[LAK] C₄HfSi₃ (P3m1, No. 156), external pressure of 20 GPa (remark: doubtful): conduction-band effective mass = 1.50 mₑ
[GFN1-xTB (tight binding)] Ga3AlN4 (P3m1), +1.2% shear strain between [0001] and [1-100]: energy relative to the unstrained structure = 0.240 meV per atom, shear stress = 0.500 GPa
[DFT-r2SCAN] NiAs-type AsTi, +1.6% equibiaxial strain in (0001): average DOS within approximately ±0.2 eV of the Fermi level = 0.740 states/eV per atom, ⟨v_F⟩ = 3.093 10⁵ m/s, energy relative to the unstrained structure = 4.292 meV per atom, direction-averaged in-plane stress σ_ip (positive for tension) = 2.416 GPa
[r2SCAN+D3(BJ)] Sc2I3Br3 (R3): conduction-band effective mass = 2.13 mₑ
[GFN1-xTB (tight binding)] AlB5As6 (Amm2) (remark: without LO-TO splitting): top zone-centre optical mode = 947 cm⁻¹
[DFT (LDA)] H2FeO2, sheet, -1% biaxial strain in its plane: max. atomic spin moment m_s = 3.570 μB
[revPBE] CCrNTi (Cm, No. 8), uniaxial [010] strain of +3.6%, laterally clamped: net magnetization = 0.0 μB per atom
[PET-MAD-S 1.6 (machine-learned potential)] BaO₆SrTi₂ (Amm2, No. 38), +1% [100] uniaxial strain: energy relative to the unstrained structure = 0.876 meV per atom, axial stress under uniaxial loading (tensile positive) = 2.253 GPa
[DFT-PBEsol] CoHfNiSi₂ (F222, No. 22), I4̄m2 ordered phase: average volume per atom = 13 Å³/atom
[DFT-PBE] InS₃Sc (Cm, No. 8): average volume per atom = 23 Å³/atom
[DFT-r2SCAN] B₃Fe₂W (Cmcm, No. 63): average DOS within approximately ±0.4 eV of the Fermi level = 0.686 states/eV per atom
[PBE0] HgNa₄Sb₂ (R3̄m, No. 166): computed band gap E_g = 1.9 eV
[DFT-r2SCAN] HfS₂Se₂Sn, 2D slab, uniaxial strain ε_yy = +1%, y in-plane and ⊥ shortest lattice vector: in-plane lateral strain = -0.209 %
[DFT-PBE] Cr₂CuScSe₆ (R3, No. 146), with the lattice vectors of CuAlCr₂Se₆: average DOS within approximately ±0.2 eV of the Fermi level = 0.417 states/eV per atom, spin polarization near the Fermi level = 46.16 %, max. atomic spin moment m_s = 2.596 μB
[PET-OMat-S (machine-learned potential)] GeN₄Si₂ (Pm, No. 6), external pressure of 10 GPa: average volume per atom = 11 Å³/atom
[DFT-r2SCAN] AlGa₂Sb₃ (P3m1, No. 156): computed band gap E_g = 0.7 eV
[DFT-r2SCAN] CuAu-ordered AsGa₂P: computed band gap E_g = 1.5 eV; vs expt.: AsGa2P (alloy, F-43m): band gap = 2.0 eV (300 K)
[DFT-r2SCAN] TiZrN2 (P4/mmm): average volume per atom = 11 Å³/atom
[HSE06@PBE] GeSiO4 (Cc): computed lowest direct bandgap = 6.251 eV
[WC] MoNTi (I4̄m2, No. 119), +2% [001] uniaxial strain: average DOS within approximately ±0.2 eV of the Fermi level = 0.612 states/eV per atom
[PBE0] HfTi3O8 (Pm): computed lowest direct bandgap = 5.448 eV
[DFT-PBEsol] wurtzite AlN (P6₃mc, No. 186), with the lattice vectors of GaN (remark: without LO-TO splitting): top zone-centre optical mode = 651 cm⁻¹; vs expt.: AlN (F-43m): highest zone-centre phonon = 646 cm⁻¹ (film, infrared spectroscopic ellipsometry)
[HSE03] O₄SiZr (Cmmm, No. 65): computed band gap E_g = 2.8 eV; vs expt.: O4SiZr (phase not stated): band gap = 6.5 eV (approximate)
[DFT-PBEsol] GeSe, sheet (remark: doubtful): conduction band minimum below the vacuum level = 3.8 eV
[DFT-r2SCAN] ThNi2Ge2 (I4/mmm), +0.75% biaxial strain in the (001) plane: computed band gap E_g = 0.0 eV
[vdW-DF] MoSeTe (P-6m2): average volume per atom = 26 Å³/atom
[LAK] N₂NbTi (P4/mmm, No. 123): average DOS within approximately ±0.2 eV of the Fermi level = 0.451 states/eV per atom
[MACE-MPA-0 (machine-learned potential)] MoN₈WZn₆ (Pm, No. 6): average volume per atom = 13 Å³/atom
[LAK] AgIrW₂ (Pmm2, No. 25), external pressure of 3 GPa: average DOS within approximately ±0.2 eV of the Fermi level = 0.604 states/eV per atom, ⟨v_F⟩ = 4.142 10⁵ m/s
[SevenNet-l3i5 (machine-learned potential)] AgCoMo₆ (Pm3̄, No. 200), +1.6% equibiaxial strain in (001): average volume per atom = 16 Å³/atom
[DFT (LDA)] HfSSe, 2D slab, +0.5% equibiaxial in-plane strain (remark: without LO-TO splitting): top zone-centre optical mode = 311 cm⁻¹
[DFT-PBEsol] CCs₂O₃ (P6₃/mcm, No. 193): formation energy from the elements = -1.7 eV/atom; vs expt.: CCs2O3 (P21/c): formation enthalpy = -1139.7 kJ/mol (298 K)